Calculated properties

[PET-OMat-S (machine-learned potential)] V2Co3Ni in Cmmm: atomic volume = 11 Å³ per atom
[GFN1-xTB (tight binding)] 2H-Ge, +2.4% biaxial strain parallel to (0001): atomic volume = 25 Å³ per atom; vs measured: unstrained Ge (Fd-3m): volume = 22.64 Å³/atom (298 K, diffraction)
[r2SCAN+D3(BJ)] BSCl in P21/m: atomic volume = 19 Å³ per atom
[DFT (PBEsol)] Y2PdN2 in I4/mmm: atomic volume = 15 Å³ per atom
[PET-OMat-S+D3(BJ) (machine-learned potential)] In2GaAl3P6 in P31m: atomic volume = 22 Å³ per atom
[PET-OMat-S (machine-learned potential)] BaLa2Ca3 in P4/mmm: atomic volume = 44 Å³ per atom
[DFT (r2SCAN)] ordered AlAs0.8Sb0.2 in I-4m2: atomic volume = 24 Å³ per atom
[DFT (LDA)] BeTe in P-3m1: atomic volume = 22 Å³ per atom
[HISS] InAl3N3P in Amm2: atomic volume = 14 Å³ per atom
[hybrid DFT (HSE06)] Y4NO3 in Pm-3m: atomic volume = 14 Å³ per atom
[DFT (r2SCAN)] BeZn2CdSeTe3 in Pm, pressurized to 2 GPa: atomic volume = 26 Å³ per atom
[DFT (r2SCAN)] Zr3MnO in Pm-3m: atomic volume = 18 Å³ per atom
[optB86b-vdW] monoclinic H2CdO2: atomic volume = 10 Å³ per atom; vs measured: volume = 9.85 Å³/atom (diffraction)
[DFT (r2SCAN)] SrIrGe2 in R-3m: atomic volume = 21 Å³ per atom
[LAK] Zr6PtSb2 in P-62m: atomic volume = 23 Å³ per atom
[MACE-MPA-0 (machine-learned potential)] BaCaPdCd in R3m: atomic volume = 33 Å³ per atom
[DFT (r2SCAN)] K4AuCl3 in Pm-3m: atomic volume = 33 Å³ per atom
[HSE12] ScTiAuGa in P4mm: atomic volume = 17 Å³ per atom
[PET-MAD-S 1.6 (machine-learned potential)] Au6CdAg in Cmmm: atomic volume = 18 Å³ per atom
[PET-OMAD-S (machine-learned potential)] In2GaSb2As in P3m1: atomic volume = 30 Å³ per atom
[HISS] HfZr2Cu in P4/mmm: atomic volume = 20 Å³ per atom
[DFT (r2SCAN)] Ag4SnSb in P4mm: atomic volume = 21 Å³ per atom
[PET-OMAD-S (machine-learned potential)] half-Heusler TiIrAs in F-43m: atomic volume = 17 Å³ per atom
[DFT (PBEsol)] Ga3AlPAs3 in Pmm2, +0.5% biaxial strain in the (001) plane: atomic volume = 22 Å³ per atom
[BEEF-vdW] Mo2Al2C in P63/mmc: atomic volume = 15 Å³ per atom
[DFT (LDA)] CsCaCl3 in P4/mbm: atomic volume = 29 Å³ per atom
[DFT (r2SCAN)] CaScCu2Pb2 in P-3m1: atomic volume = 22 Å³ per atom
[SCAN] chalcopyrite MgSiN2 in I-42d: atomic volume = 10 Å³ per atom
[DFT (LDA)] half-Heusler YPdSb in F-43m: atomic volume = 23 Å³ per atom
[hybrid DFT (HSE06)] Al6P2AsSb3 in P3m1: atomic volume = 25 Å³ per atom
[DFT (PBEsol)] HfZrMoIr in F-43m: atomic volume = 17 Å³ per atom
[DFT (r2SCAN)] ZnSe in R3m, +2% biaxial strain parallel to (0001): atomic volume = 23 Å³ per atom; vs measured: unstrained ZnSe (F-43m): volume = 22.55 Å³/atom (diffraction)